the Mg<sub>3</sub>Ni<sub>20</sub>B<sub>6</sub> (111) surface in Fm-3m, cubic was studied in DFT-r2SCAN, where its r2SCAN-calculated carbon adsorption energy ΔE_C equals 1.95 eV, its r2SCAN-calculated oxygen adsorption energy ΔE_O equals -0.66 eV and its carbon adsorption energy minus oxygen adsorption energy with the r2SCAN meta-GGA functional equals 2.61 eV.

the LiPa<sub>3</sub>O<sub>8</sub> (112) surface in I4/mmm, tetragonal was studied in DFT-r2SCAN, where its surface energy γ equals 0.77 J m-2.

Within DFT-PBEsol, Hf<sub>2</sub>Zr<sub>2</sub>N<sub>5</sub>H in C2, monoclinic is found to have an E<sub>f</sub> of -1.61 eV/atom.

Within DFT-r2SCAN, Ba<sub>4</sub>CoTa<sub>3</sub>O<sub>12</sub> in Im-3m, cubic is found to have a magnetic moment per atom of 0.00 μB per atom.

Within HSE06+D3, InAlP<sub>2</sub> in I-42d, tetragonal is found to have an E<sub>f</sub> of -0.49 eV/atom.

GaVO<sub>4</sub> in C2/m, monoclinic was studied in DFT-r2SCAN, where its E<sub>f</sub> equals -2.31 eV/atom.

pyrite-type PtP<sub>2</sub> was studied in DFT-r2SCAN, where its density equals 9.10 g/cm3 and its cohesive energy of the solid equals 4.94 eV/atom. In the lab, it shows a density of 9.238 g/cm³ (300 K).

Within DD-RSH-CAM with spin-orbit coupling, GeNF in P-3m1, trigonal is found to have a calculated energy band gap of 3.10 eV.

Within a hybrid's calculation of manganese's light (HSE06 ΔSCF on r2SCAN+U's structure, scaled to measurement), cubic double perovskite Ba<sub>2</sub>ZnWO<sub>6</sub> is found to have a Mn²⁺ emission energy of 1.63 eV.

Within DFT-r2SCAN, Cu4Te2SCl in I-42m is found to have a V/N of 21.4 Å³ per atom.

Within DFT-r2SCAN, K<sub>2</sub>PdSi<sub>5</sub>S<sub>12</sub> in I4/mcm, tetragonal is found to have a bulk modulus B<sub>0</sub> of 15 GPa.

WCo2Ir in Cmcm was studied in DFT-r2SCAN, where its magnetic moment per atom equals 0.00 μB per atom.

Within DFT-r2SCAN, Va<sub>N</sub>[0] in antiperovskite Mg<sub>3</sub>AsN (N-rich) is found to have a defect formation enthalpy ΔH<sub>f</sub> of 4.38 eV.

Within DFT-r2SCAN, Sc<sub>6</sub>SeS<sub>5</sub> in C2/m, monoclinic is found to have a bulk modulus B<sub>0</sub> of 102 GPa.

Ag<sub>2</sub>Te<sub>3</sub>O<sub>8</sub> in P2<sub>1</sub>/c, monoclinic was studied in DFT-r2SCAN, where its density equals 6.01 g/cm3, its energy relative to the most stable decomposition products equals 38 meV per atom and its cohesive energy of the solid equals 3.54 eV/atom.

Within DFT-r2SCAN, the Co<sub>3</sub>Be<sub>2</sub>Al (10-13) surface in P-3m1, trigonal (no spin) is found to have a surface energy γ of 2.98 J m-2.

Within BEEF-vdW, on RPBE's structures, the AuAs<sub>2</sub> (100) surface in Pbcn, orthorhombic (slab: large) is found to have a COOH adsorption energy (BEEF-vdW) of 0.07 eV, a HCOO adsorption energy (BEEF-vdW) of -0.01 eV and a BEEF-vdW adsorption energy difference (COOH minus HCOO) of 0.08 eV.

Within DFT-r2SCAN, Sc<sub>4</sub>GeSe<sub>2</sub> in Cmcm, orthorhombic is found to have a density of 4.59 g/cm3, an energy relative to the most stable decomposition products of 80 meV per atom, a cohesive energy of the solid of 4.90 eV/atom and a DOS at E<sub>F</sub> of 0.65 per eV per atom.

B2 FeBe (no spin) was studied in DFT-r2SCAN, where its E<sub>f</sub> equals 0.28 eV/atom.

KCa<sub>7</sub>GaSn<sub>6</sub>Te<sub>7</sub>O<sub>42</sub> in P3, trigonal was studied in r2SCAN+rVV10, where its bulk modulus B<sub>0</sub> equals 104 GPa.

Within DFT-PBEsol, CoPd5Te4 in C2 is found to have a G of 33 GPa and a Young's modulus (Y) of 89 GPa.

Ba4Mg(CN2)4F2 in P21/c was studied in DFT-r2SCAN, where its E<sub>f</sub> equals -1.44 eV/atom.

Within r2SCAN+rVV10, HgGe<sub>10</sub> in P6/mmm, hexagonal is found to have a magnetic moment per atom of 0.00 μB per atom.

Ca<sub>8</sub>Ge<sub>15</sub>OsO<sub>40</sub> in Pm, monoclinic was studied in r2SCANh, where its E<sub>f</sub> equals -2.23 eV/atom.